First-principles data

SiCl3 (R-3) (at 0.5 GPa) was studied in r2SCAN+D3(BJ), where its calculated bandgap equals 5.45 eV.
In experiments on Sb (R-3m) at ambient pressure, the volume is 30.21 Å³/atom (299 K, diffraction). Within SevenNet-l3i5 (machine-learned potential), antimony (Im-3m) (at 1 GPa) is found to have an average volume per atom of 26.9 Å^3/atom.
Within r²SCAN, Hf6SnBi2 (P-62m) (P-62m order with 42% unlike pairs) is found to have a density of 13.01 g cm⁻³, a mean distance to the closest neighbouring atom of 2.916 angstrom, a unit-cell parameter a of 7.706 angstrom and a c lattice constant of 7.981 angstrom.
ScAu3O6 (P-1) was studied in PBEsol, where its conduction-band effective mass equals 1.71 m_0.
Within r²SCAN, CrMoRu6 (P-6m2) (+3% uniaxial strain along [11-20]) is found to have a mean density of states in a window of roughly ±0.2 eV centred on EF of 1.055 states/eV per atom, an E_strained − E_unstrained of 14.63 meV atom⁻¹ and an applied uniaxial stress (σ > 0 for tension) of 10.89 GPa.
Within PBEsol+SOC, TaAg5 (P4/mmm) is found to have a calculated bandgap of 0.00 eV.
NaIn3As2Se2 (P-4m2) was studied in PET-MAD-S 1.6 (machine-learned potential), where its average volume per atom equals 29.5 Å^3/atom.
Within r2SCAN+rVV10, MnAu3Mg (P2_1/m) is found to have a mean density of states in a window of roughly ±0.2 eV centred on EF of 0.349 states/eV per atom, a spin polarization near EF of -18.30 % and a maximum atom-resolved spin moment of 4.290 μB.
Within HSE06+D3(BJ), C14H10Ga2Cl4O4 (P-1) is found to have a formation energy per atom of -0.50 eV per atom.
Within PBEsol+SOC, Pd6Cu (R-3) is found to have a mean density of states in a window of roughly ±0.2 eV centred on EF of 1.804 states/eV per atom.
Cd3SeTe2 (C222) was studied in r²SCAN, where its calculated minimum vertical band gap equals 0.645 eV.
Within SCAN, pyrite-type platinum dioxide (remark: doubtful: the gap is so narrow that the bands may be crossed or inverted) is found to have a calculated minimum vertical band gap of 0.456 eV.